CeIr2Sn2 (P4/nmm): theory against experiment

Volume: calculated: r²SCAN 21.6 Å³/atom; SevenNet-0 (machine-learned potential) 21.8 Å³/atom; PBEsol 20.96 Å³/atom; PET-OMat-S (machine-learned potential) 21.81 Å³/atom | measured: 20.33 Å³/atom (diffraction)
Lattice constant c: calculated: PBEsol 10.88 Å | measured: 10.044 Å (polycrystal)
Lattice constant a: calculated: PBEsol 4.389 Å | measured: 4.499 Å (polycrystal)